{"compound": "LaNbO4", "space_group": "P21", "system": "neutral La vacancy, 24-atom cell", "expt.": "undoped LaNbO4 (monoclinic fergusonite, C2/c): band gap 4.35 eV (powder, UV-vis diffuse reflectance)", "method": "RS-DDH", "theoretical width of the largest electronic gap close to EF [eV]": 2.526, "theoretical energy gap between occupied and unoccupied states [eV]": 2.526, "total magnetic moment per cell [μ_B]": 3, "maximum local spin moment [μ_B]": 0.682}
{"compound": "In₃Ga₂N₅", "space_group": "Imm2", "system": "neutral Ga_In (site 1 of 2), 30-atom supercell, referenced to the pure elements", "method": "r2SCAN+D4", "formation energy E_f [eV]": -1.00}
{"compound": "β-PbO₂", "system": "Cl_O, 1 of 16 replaced", "method": "r²SCAN", "substitutional energy [eV]": 0.70}
{"compound": "Ca₂NiAgC", "space_group": "P4/mmm", "method": "PBEsol", "compression modulus [GPa]": 73}